DFT results

According to rMS-RPBEl, an orthorhombic SnInCu2(100) slab (Pmmn) (8.1 Å thin film) has a work function φ of 4.27 eV.
According to DFT (LDA), a (110) slab of GaHfSc2 (approximately 9 Å thick, indexed in the unit cell of the ordered structure) has a work function φ of 3.89 eV.
According to hybrid DFT (HSE06), an ultrathin sheet of TaZrHfSe6 has a work function φ of 4.99 eV.
At the DFT (PBEsol) level, a tetragonal Au3BaGe(100) slab (I4mm) (9.5 Å thin film) shows a work function φ of 3.73 eV.
At the DFT (r2SCAN) level, a tetragonal AgTi3(100) slab (P4/nmm) (4.3 Å thin film) (remark: doubtful: the cell's symmetry or starting geometry may have kept it from a lower structure) shows a work function φ of 3.54 eV.
According to hybrid DFT (HSE06), a rhombohedral ZnCuPdCa(11-20) slab (R3m) (8.5 Å thin film) has a work function φ of 3.71 eV.
According to hybrid DFT (HSE06), a tetragonal AgNiCaGe(100) slab (P4/nmm) (7.9 Å thin film) has a work function φ of 3.19 eV.
At the DFT (r2SCAN) level, a hexagonal RuLa(11-20) slab (P63/mmc) (4.9 Å thin film) shows a work function φ of 2.14 eV.
At the DFT (LDA) level, a hexagonal AlNb4C2P(11-20) slab (P-6m2) (6.4 Å thin film) shows a work function φ of 3.73 eV.
According to WC, a tetragonal Sn6InRh4(001) slab (I-42m) (9.7 Å thin film) has a work function φ of 4.46 eV.
At the DFT (LDA) level, a (001) slab of AlNi2Pt6 (roughly 8 angstroms thick, using the ordered phase's crystallographic axes, outermost platinum atoms replaced by palladium) (remark: doubtful) shows a work function φ of 5.11 eV.
According to r2SCAN+SOC, a monoclinic iridium monosilicide(010) slab (P21/c) (20.5 Å thin film) has a work function φ of 4.76 eV. Experiment gives IrSi (Pnma) a work function of 5.08 eV (photoemission in UHV).
At the DFT (r2SCAN) level, a tetragonal AgNiSc2(110) slab (P4/mmm) (6.7 Å thin film) shows a work function φ of 3.42 eV.
At the vdW-DF2 level, the (100) surface of W2Co3Pt4 (C2/m) (12.1 Å film) shows a work function φ of 4.71 eV.
At the hybrid DFT (HSE06) level, the (10-10) surface of In2AlPAs2 (P-3m1) (13.4 Å film) shows a work function φ of 4.58 eV.
At the rVV10 level, an ultrathin sheet of trigonal SnB2O3F2 (P31m) (3-layer) (remark: doubtful) shows a work function φ of 10.18 eV.
At the DFT (r2SCAN) level, a tetragonal La4Ba2Sb3O2(101) slab (I4/mmm) (14.5 Å thin film) shows a work function φ of 2.46 eV.
According to r2SCAN+rVV10, a hexagonal MoScC2(11-20) slab (P63/mmc) (4.7 Å thin film) has a work function φ of 3.93 eV.
According to DFT (PBEsol), a tetragonal CuPt2Co(100) slab (I4/mmm) (5.7 Å thin film) has a work function φ of 5.32 eV.
At the hybrid DFT (HSE06) level, an orthorhombic SnNb5(100) slab (Cmmm) (6.9 Å thin film) shows a work function φ of 4.71 eV.
At the hybrid DFT (HSE06) level, an orthorhombic Pt3Si(001) slab (Pnma) (11.0 Å thin film) shows a work function φ of 5.00 eV.
According to r2SCAN+SOC, the (100) surface of ZrTiN (Pmmn) (9.5 Å film) has a work function φ of 2.90 eV.
According to r2SCAN+rVV10, a tetragonal Ni2SrGe2(101) slab (I4/mmm) (3.8 Å thin film) (remark: doubtful) has a work function φ of 4.53 eV.
At the HISS level, a tetragonal InAg2Au(100) slab (I-4m2) (6.3 Å thin film) shows a work function φ of 4.28 eV.